Simulation summary

crystal & space group & case & method & remark & result & experiment \\
\hline
D022 VAl3 & I4/mmm & - & DFT (r2SCAN) & - & average electron speed at the Fermi level 2.275 10⁵ m/s & - \\
InN & F-43m & - & PBE0 & - & calculated VBM–CBM gap 1.04 eV & band gap 0.61 eV (zincblende, direct) \\
Mg4Hg2SeSTe4 & C2 & - & DFT (r2SCAN) & - & calculated smallest valence-to-conduction band gap at the same k-point 1.367 eV & - \\
defect chalcopyrite In2ZnTe4 & - & at 6 GPa & PET-OMat-S (machine-learned potential) & without LO-TO splitting & top zone-centre optical mode 206 cm-1 & In2ZnTe4 (I-4) at ambient pressure: highest zone-centre phonon 171 cm⁻¹ (far-infrared reflectivity) \\
trigonal ReHf3S4Se4 & P3m1 & at 4 GPa & PBE+D3(BJ) & - & cell volume per atom 20.0 Å^3/atom & - \\
beta-H2CoO2 & - & biaxially strained by +0.8% in the (0001) plane & optB88-vdW & - & calculated VBM–CBM gap 0.00 eV & - \\
monoclinic AlGaO3 & C2/m & biaxially strained by +0.75% in the (001) plane & DFT-PBEsol & - & lattice parameter a 12.21 Å; unit-cell parameter b 3.022 Å; c-axis lattice parameter 5.696 Å; ρ 4.705 g/cm³; ⟨d_NN⟩ 1.812 Å; shortest Ga–neighbor distance in the first coordination shell 1.941 Å & - \\
tetragonal Cs2PbSnBr6 (cesium lead tin bromide) & P4/m & - & PBEsol+D3(BJ) & doubtful: it includes the strain energy of another functional's geometry & formation energy per atom -1.50 eV atom⁻¹ & - \\
tetragonal GaAl2F9 (gallium aluminum fluoride) & P4/mmm & uniaxial ε_[110] = -1.5%, ε_⊥ = 0 & DFT-PBEsol & - & calculated smallest valence-to-conduction band gap at the same k-point 5.846 eV & - \\
Sn2GeSeTe2 & P-3m1 & - & BLYP & without LO-TO splitting & top zone-centre optical mode 137 cm-1 & - \\
AlB3N4 & Pmm2 & - & GLLB-SC & - & calculated VBM–CBM gap 4.96 eV & - \\
orthorhombic AuPdIn8 intermetallic & C222 & - & DFT-PBE & - & formation energy per atom -0.17 eV atom⁻¹ & - \\
cubic HgSn2 intermetallic & Fm-3m & - & DFT (r2SCAN) & - & cell volume per atom 28.8 Å^3/atom & - \\
trigonal Li2MnF6 (lithium manganese fluoride) & P-31c & magnetic ordering: ferromagnetic & DFT-PBE & - & lattice parameter a 4.999 Å; c-axis lattice parameter 9.016 Å; ρ 3.111 g/cm³; ⟨d_NN⟩ 1.890 Å & - \\
tetragonal CsO2 & - & at 6 GPa & DFT (LDA) & - & DOS within ~0.2 eV of E_F 1.857 states/eV per atom; average electron speed at the Fermi level 1.270 10⁵ m/s & - \\
monoclinic ordered In0.75Al0.25N & Pm & - & DFT-PBE & - & cell volume per atom 14.6 Å^3/atom & - \\
orthorhombic Ag6MnO5 (silver manganese oxide) & Cmcm & - & PBE+U & - & highest spin magnetic moment among all atomic sites 3.860 μ_B & - \\
cubic Sc3BTl & Pm-3m & - & DFT-PBE & - & formation energy per atom -0.38 eV atom⁻¹ & - \\
rhombohedral ScBi2FeO6 (scandium bismuth iron oxide) & R3 & uniaxial [0001] strain of -1.5% & SCAN & not the ground state & highest spin magnetic moment among all atomic sites 4.099 μ_B & - \\
orthorhombic HgCsSbSe3 & Cmc2_1 & biaxially strained by -2% in the (100) plane & DFT (LDA) & - & cell volume per atom 28.9 Å^3/atom & - \\
rhombohedral ZnSiN2 & R3m & - & r2SCAN+D3(BJ) & - & hole conductivity effective mass (directional harmonic mean) 0.666 mₑ & - \\
cubic SrTiO3 & Pm-3m & +2.4% uniaxial strain along [110] & DFT-PBE & - & hole conductivity effective mass (directional harmonic mean) 1.261 mₑ; elastic strain energy 5.618 meV atom⁻¹; uniaxial tensile stress (negative in compression) 6.252 GPa & - \\
cubic Y3Au3Sb4 (yttrium gold antimonide) & I-43d & +2.4% biaxial strain parallel to (001), zero out-of-plane strain & DFT (r2SCAN) & - & calculated smallest valence-to-conduction band gap at the same k-point 0.795 eV & - \\
orthorhombic Al2AsSbO8 & P222 & - & SevenNet-0+D3(BJ) (machine-learned potential) & - & formation energy per atom -1.66 eV atom⁻¹ & - \\
hexagonal BiNbSe4 (bismuth niobium selenide) & P-6m2 & biaxially strained by -3.6% in the (0001) plane & DFT (r2SCAN) & - & DOS within ~0.2 eV of E_F 0.802 states/eV per atom & - \\
orthorhombic LiFeNbO4 (lithium iron niobium oxide) & Imma & uniaxial [100] strain of +2.4% & DFT (LDA) & doubtful & DOS within ~0.4 eV of E_F 0.374 states/eV per atom & - \\
beta-quartz SiO2 & - & - & PET-OMat-S (machine-learned potential) & - & cell volume per atom 14.0 Å^3/atom & volume 13.23 Å³/atom (diffraction) \\
cubic ZnO (zinc oxide) & F-43m & biaxially strained by -1.5% in the (111) plane & hybrid DFT (HSE06) & - & calculated smallest valence-to-conduction band gap at the same k-point 2.312 eV & unstrained ZnO (zinc blende, F-43m): band gap 3.27 eV \\
monoclinic ordered Sn0.625Ge0.375O & Cm & at 0.5 GPa & DFT (LDA) & - & cell volume per atom 15.3 Å^3/atom & - \\
KCu2TaSe4 & Ama2 & +2% biaxial strain in the (010) plane, other dimensions held & DFT-PBEsol & doubtful & average in-plane normal stress (+ tensile, − compressive) 1.204 GPa & - \\
Pb2AsVO6 & Pmm2 & - & SevenNet-0 (machine-learned potential) & doubtful: it relaxed to a cell whose proportions differ from the given one's by over 8%; without LO-TO splitting & top zone-centre optical mode 827 cm-1 & - \\
FeB-type TiSi & Pnma & +2% biaxial strain in the (100) plane & DFT-PBEsol & - & largest Si–ligand distance in the first coordination shell 2.738 Å; out-of-plane strain normal to (100) -1.658 % & - \\